DFT results

Cs2Pt (P6_3/mmc) by DFT-PBEsol → G_VRH 7.03 GPa, VRH-averaged elastic modulus E 18.70 GPa, stiffness matrix element C11 32.67 GPa, stiffness matrix element C12 25.21 GPa, stiffness matrix element C13 10.13 GPa
Na6ZnGe2 (C2/m) by PET-OMAD-S (machine-learned potential) → G_VRH 8.97 GPa, VRH-averaged elastic modulus E 23.28 GPa, polycrystalline Poisson's ratio ν (Hill average) 0.297, polycrystalline longitudinal sound velocity 3.459 km s⁻¹, speed of sound (shear waves, polycrystal) 1.859 km s⁻¹, Debye characteristic temperature from elastic data 212.0 K
Mg3Sb2 (P-3m1) by PET-OMat-S (machine-learned potential) → G_VRH 14.48 GPa, VRH-averaged elastic modulus E 38.99 GPa, stiffness matrix element C11 68.42 GPa, stiffness matrix element C12 38.18 GPa, stiffness matrix element C13 25.01 GPa, stiffness matrix element C33 67.41 GPa [experiment: shear modulus 15.7 GPa (resonant ultrasound spectroscopy), Young's modulus 41 GPa (approximate value)]
MgGeN2 (P21/c) by SevenNet-0 (machine-learned potential) → G_VRH 60.93 GPa, VRH-averaged elastic modulus E 157.9 GPa, polycrystalline Poisson's ratio ν (Hill average) 0.296, polycrystalline longitudinal sound velocity 7.159 km s⁻¹, speed of sound (shear waves, polycrystal) 3.854 km s⁻¹, Debye characteristic temperature from elastic data 549.8 K
zinc-blende CdSe (F-43m) by PBEsol+D3(BJ) → G_VRH 12.55 GPa, VRH-averaged elastic modulus E 35.16 GPa, stiffness matrix element C11 66.58 GPa, stiffness matrix element C12 54.86 GPa, stiffness matrix element C44 20.78 GPa [experiment: CdSe (F-43m): Young's modulus 53 GPa (film, on GaSb (211)B substrate, nanoindentation); CdSe (P63mc): shear modulus 15.3 GPa]
LaSc2S4I (P4/mmm), on the lattice of LaSc2S4Br by DFT (r2SCAN) → G_VRH 15.81 GPa, VRH-averaged elastic modulus E 43.75 GPa, stiffness matrix element C11 105.8 GPa, stiffness matrix element C12 62.49 GPa, stiffness matrix element C13 40.05 GPa
ZnSnO3 (R32) by MACE-MPA-0 (machine-learned potential) → G_VRH 49.81 GPa, VRH-averaged elastic modulus E 135.1 GPa, stiffness matrix element C11 246.6 GPa, stiffness matrix element C12 141.7 GPa, stiffness matrix element C13 101.1 GPa, stiffness matrix element C33 238.2 GPa
Sn2STe (R-3m) by PET-OMAD-S (machine-learned potential) → G_VRH 24.28 GPa, VRH-averaged elastic modulus E 63.01 GPa, stiffness matrix element C11 81.84 GPa, stiffness matrix element C12 28.99 GPa, stiffness matrix element C13 43.74 GPa, stiffness matrix element C33 70.31 GPa
ZrVN2 (R-3m) by PET-OMAD-S (machine-learned potential) → G_VRH 130.9 GPa, VRH-averaged elastic modulus E 338.2 GPa, stiffness matrix element C11 427.5 GPa, stiffness matrix element C12 176.6 GPa, stiffness matrix element C13 208.8 GPa, stiffness matrix element C33 391.0 GPa
Zr4RuPt3Si4 (Pm) by SevenNet-0 (machine-learned potential) → G_VRH 47.23 GPa, VRH-averaged elastic modulus E 130.2 GPa, polycrystalline Poisson's ratio ν (Hill average) 0.379, polycrystalline longitudinal sound velocity 4.982 km s⁻¹, speed of sound (shear waves, polycrystal) 2.203 km s⁻¹, Debye characteristic temperature from elastic data 290.5 K
WMoN2 (Pmm2) by PET-OMAD-S (machine-learned potential) → G_VRH 115.5 GPa, VRH-averaged elastic modulus E 311.6 GPa, polycrystalline Poisson's ratio ν (Hill average) 0.348, polycrystalline longitudinal sound velocity 6.229 km s⁻¹, speed of sound (shear waves, polycrystal) 3.007 km s⁻¹, Debye characteristic temperature from elastic data 467.1 K
TiTaO4 (Pmn2_1) by PET-OMat-S (machine-learned potential) → G_VRH 83.67 GPa, VRH-averaged elastic modulus E 217.8 GPa, polycrystalline Poisson's ratio ν (Hill average) 0.301, polycrystalline longitudinal sound velocity 6.458 km s⁻¹, speed of sound (shear waves, polycrystal) 3.443 km s⁻¹, Debye characteristic temperature from elastic data 507.6 K
RbTlTe (Pnma) by PET-MAD-S 1.6 (machine-learned potential) → G_VRH 5.35 GPa, VRH-averaged elastic modulus E 14.07 GPa, polycrystalline Poisson's ratio ν (Hill average) 0.314, polycrystalline longitudinal sound velocity 1.903 km s⁻¹, speed of sound (shear waves, polycrystal) 0.991 km s⁻¹, Debye characteristic temperature from elastic data 94.67 K
AlN (F-43m) by rev-vdW-DF2 → G_VRH 120.7 GPa, VRH-averaged elastic modulus E 300.8 GPa, stiffness matrix element C11 286.1 GPa, stiffness matrix element C12 153.3 GPa, stiffness matrix element C44 179.9 GPa [experiment: AlN (P63mc): shear modulus 137 GPa (ceramic, 298 K); AlN (hexagonal, P63mc): Young's modulus 345 GPa]
AgNa2N (P4/mmm) by PET-OMat-S (machine-learned potential) → G_VRH 15.25 GPa, VRH-averaged elastic modulus E 39.41 GPa, stiffness matrix element C11 58.00 GPa, stiffness matrix element C12 3.83 GPa, stiffness matrix element C13 10.72 GPa, stiffness matrix element C33 146.4 GPa
Hg5Se2Te3 (Cm) by Stillinger-Weber (force field) → G_VRH 15.70 GPa, VRH-averaged elastic modulus E 42.24 GPa
Ca3Ag3PBi2 (P-6) by DFT-PBEsol (remark: doubtful) → G_VRH 30.62 GPa, VRH-averaged elastic modulus E 78.53 GPa, stiffness matrix element C11 93.11 GPa, stiffness matrix element C12 36.58 GPa, stiffness matrix element C13 45.43 GPa, stiffness matrix element C33 102.4 GPa
SnPtS4 (P3m1) by MACE-MPA-0+D3(BJ) (machine-learned potential) → G_VRH 22.75 GPa, VRH-averaged elastic modulus E 59.87 GPa, stiffness matrix element C11 153.1 GPa, stiffness matrix element C12 56.46 GPa, stiffness matrix element C13 20.90 GPa, stiffness matrix element C33 57.14 GPa
AlScSi2O7 (C2) by MACE-MPA-0 (machine-learned potential) → G_VRH 73.67 GPa, VRH-averaged elastic modulus E 192.7 GPa, polycrystalline Poisson's ratio ν (Hill average) 0.307, polycrystalline longitudinal sound velocity 8.870 km s⁻¹, speed of sound (shear waves, polycrystal) 4.676 km s⁻¹, Debye characteristic temperature from elastic data 705.1 K
GaAlP2 (R3m) by DFT-PBEsol → G_VRH 46.95 GPa, VRH-averaged elastic modulus E 117.3 GPa, stiffness matrix element C11 145.5 GPa, stiffness matrix element C12 46.49 GPa, stiffness matrix element C13 34.47 GPa
TaNbN2 (P-6m2) by PET-OMat-S (machine-learned potential) → G_VRH 105.7 GPa, VRH-averaged elastic modulus E 283.6 GPa, stiffness matrix element C11 392.5 GPa, stiffness matrix element C12 199.7 GPa, stiffness matrix element C13 275.8 GPa, stiffness matrix element C33 438.8 GPa
K2Ca2AsBi (P4mm) by DFT-PBEsol → G_VRH 10.17 GPa, VRH-averaged elastic modulus E 26.14 GPa, stiffness matrix element C11 41.46 GPa, stiffness matrix element C12 3.94 GPa, stiffness matrix element C13 14.60 GPa
Ba2RuSnO6 (P4/mmm) by SevenNet-0 (machine-learned potential) (remark: not the ground state) → G_VRH 68.89 GPa, VRH-averaged elastic modulus E 177.1 GPa, stiffness matrix element C11 219.2 GPa, stiffness matrix element C12 89.34 GPa, stiffness matrix element C13 97.74 GPa, stiffness matrix element C33 231.2 GPa
CaZn3O4 (Pm) by rigid-ion Morse (force field) → G_VRH 19.02 GPa, VRH-averaged elastic modulus E 54.18 GPa
YIn2N3 (P-3m1) by PET-OMat-S (machine-learned potential) → G_VRH 84.54 GPa, VRH-averaged elastic modulus E 215.7 GPa, stiffness matrix element C11 302.1 GPa, stiffness matrix element C12 102.8 GPa, stiffness matrix element C13 86.50 GPa, stiffness matrix element C33 287.2 GPa
Au4MgGe (P-6m2) by SevenNet-l3i5 (machine-learned potential) → G_VRH 5.13 GPa, VRH-averaged elastic modulus E 15.14 GPa, stiffness matrix element C11 113.5 GPa, stiffness matrix element C12 104.0 GPa, stiffness matrix element C13 85.94 GPa, stiffness matrix element C33 116.0 GPa
ZrGeO4 (Cmmm) by SevenNet-l3i5+D3(BJ) (machine-learned potential) → G_VRH 100.5 GPa, VRH-averaged elastic modulus E 260.5 GPa, polycrystalline Poisson's ratio ν (Hill average) 0.297, polycrystalline longitudinal sound velocity 7.915 km s⁻¹, speed of sound (shear waves, polycrystal) 4.256 km s⁻¹, Debye characteristic temperature from elastic data 629.1 K
TlIn3As4 (P3m1) by GFN1-xTB (tight binding) → G_VRH 15.93 GPa, VRH-averaged elastic modulus E 43.13 GPa, stiffness matrix element C11 71.89 GPa, stiffness matrix element C12 39.48 GPa, stiffness matrix element C13 32.82 GPa, stiffness matrix element C33 88.10 GPa
Cd4SSeTe2 (Pm) by PET-OMat-S+D3(BJ) (machine-learned potential) → G_VRH 11.97 GPa, VRH-averaged elastic modulus E 33.02 GPa, polycrystalline Poisson's ratio ν (Hill average) 0.379, polycrystalline longitudinal sound velocity 3.337 km s⁻¹, speed of sound (shear waves, polycrystal) 1.473 km s⁻¹, Debye characteristic temperature from elastic data 158.1 K
CdBe3SSe3 (R3m) by PET-OMAD-S+D3(BJ) (machine-learned potential) → G_VRH 34.28 GPa, VRH-averaged elastic modulus E 89.48 GPa, stiffness matrix element C11 124.7 GPa, stiffness matrix element C12 49.35 GPa, stiffness matrix element C13 51.40 GPa, stiffness matrix element C33 135.8 GPa
InSc4N5 (R-3m) by PET-OMat-S (machine-learned potential) → G_VRH 124.4 GPa, VRH-averaged elastic modulus E 305.3 GPa, stiffness matrix element C11 376.7 GPa, stiffness matrix element C12 100.3 GPa, stiffness matrix element C13 88.23 GPa, stiffness matrix element C33 372.0 GPa
Sc2AgCu (P4mm) by PET-MAD-S 1.6 (machine-learned potential) → G_VRH 33.72 GPa, VRH-averaged elastic modulus E 87.81 GPa, stiffness matrix element C11 102.4 GPa, stiffness matrix element C12 64.51 GPa, stiffness matrix element C13 61.25 GPa, stiffness matrix element C33 89.31 GPa